HfSeTe (P3m1) (+3% biaxial strain in the (0001) plane, other dimensions held) was studied in LDA (VWN) (remark: doubtful: the gap is so narrow that the bands may be crossed or inverted), where its calculated smallest direct gap equals 0.746 eV.
Within vdW-DF-cx, dicalcium nitride hydride (#164) is found to have a calculated smallest direct gap of 1.926 eV.
Pb2HgSTe2 (#164) was studied in DFT-HSE06 (remark: doubtful), where its calculated smallest direct gap equals 1.095 eV.
Within PBEsol+D3, BeCu2SiS4 (#121) is found to have a calculated smallest direct gap of 1.494 eV.
Within HISS+SOC, Ba2SrNBi (#123) is found to have a calculated smallest direct gap of 0.182 eV.
Hg7S2Se3Te2 (R3m) was studied in HSEsol+SOC (remark: doubtful: the gap is so narrow that the bands may be crossed or inverted), where its calculated smallest direct gap equals 0.046 eV.
Within r2SCANh, Ga5PAs2Sb2 (Imm2) is found to have a calculated smallest direct gap of 1.088 eV.
delafossite ScCuO2 (#166) (-2.4% uniaxial strain along [0001]) was studied in DFT-PBEsol, where its calculated smallest direct gap equals 2.241 eV. Experiment gives unstrained ScCuO2 (3-layer polytype, R-3m) an optical gap of 3.88 eV (powder, UV-vis absorption spectra).
Within DFT-PBEsol, ordered Hg0.25Zn0.75Se0.75Te0.25 (#25) is found to have a calculated smallest direct gap of 0.350 eV.
ordered Ga0.75Al0.25As (#215) (on the lattice of Ga3AlP4) was studied in DFT-HSE06, where its calculated smallest direct gap equals 1.915 eV. In experiments on Ga0.75Al0.25As (alloy, F-43m), the band gap is 1.81 eV (film, 300 K, direct, reflectivity).
Within RS-DDH+SOC, Ca2PbBr6 (C2/m) (+2.4% biaxial strain in the (001) plane) is found to have a calculated smallest direct gap of 4.655 eV.
ThCdNAs (R-3m) was studied in DFT-PBEsol, where its calculated smallest direct gap equals 0.571 eV.
In3Al2P3As2 (Imm2) was studied in DFT-HSE06, where its calculated smallest direct gap equals 1.799 eV.
Within PBEsol+D3, CsKSn2O3 (C2) is found to have a calculated smallest direct gap of 1.274 eV.
Cu2CdSiSTe2Se (Cm) (+3.6% shear strain between [100] and [010]) was studied in DFT-PBEsol, where its calculated smallest direct gap equals 0.275 eV.
Ca6ZrSe8 (#225) (+2.4% biaxial strain in the (111) plane) was studied in HISS, where its calculated smallest direct gap equals 2.858 eV.
ordered K1.5Na0.5S2O5 (#6) was studied in DSH, where its calculated smallest direct gap equals 7.130 eV.
Within DFT-HSE06, Tl3TeI (C2/m) is found to have a calculated smallest direct gap of 1.279 eV.
ordered In0.75Al0.25P0.5Sb0.5 (#25) was studied in DFT-r2SCAN, where its calculated smallest direct gap equals 0.479 eV.
Al2PSb (R3m) (at 4 GPa) was studied in DFT (LDA), where its calculated smallest direct gap equals 0.608 eV.
Within evGW0@r2SCAN, GaAl2N3 (#71) (+1.5% biaxial strain in the (010) plane) is found to have a calculated smallest direct gap of 4.348 eV. In the lab, GaAl2N3 (alloy, P63mc) shows a band gap of 4.87 eV (film, optical transmittance and reflectance).
Sc2AlN3 (#71) (at 6 GPa) was studied in DFT-HSE06, where its calculated smallest direct gap equals 2.837 eV.
ordered Ga0.25Al0.75N (#160) (at 4 GPa) was studied in evGW0@PBEsol, where its calculated smallest direct gap equals 4.899 eV. Experiment gives Ga0.25Al0.75N (alloy, P63mc) a band gap of 5.2 eV (film, doped, 295 K, photoluminescence).
Ga2C (#194) was studied in DFT-HSE06 (remark: doubtful), where its calculated smallest direct gap equals 2.199 eV.
Within DFT-HSE06, Ba2AlAsO6 (#225) is found to have a calculated smallest direct gap of 2.211 eV.
Within DFT-HSE06, Ba2AsTaO6 (#225) is found to have a calculated smallest direct gap of 3.360 eV and a mh* (harmonic average over directions) of 0.321 mₑ.
CsNa2RhCl6 (#148) was studied in DFT-HSE06, where its calculated smallest direct gap equals 3.777 eV.
Within DFT-PBEsol, ordered In0.25Al0.75P (#25) is found to have a calculated smallest direct gap of 1.417 eV.
Within GLLB-SC, Ba3SrTa2O9 (P-3m1) (+2.4% biaxial strain in the (10-10) plane) is found to have a calculated smallest direct gap of 6.277 eV.
Within r2SCAN+D3(BJ)-ATM, monoclinic gallium sesquioxide (+2% biaxial strain in the (001) plane) is found to have a calculated smallest direct gap of 2.724 eV. Measurements on unstrained Ga2O3 (β, C2/m) find a smallest direct gap of 4.9 eV (ARPES).
Within DFT-HSE06, ordered W0.75Mo0.25Se0.5Te1.5 (#156) (+2.4% uniaxial strain along [1-100]) is found to have a calculated smallest direct gap of 0.472 eV.
Within DFT-HSE06, Pb4CdS3Se2 (#107) is found to have a calculated smallest direct gap of 1.070 eV.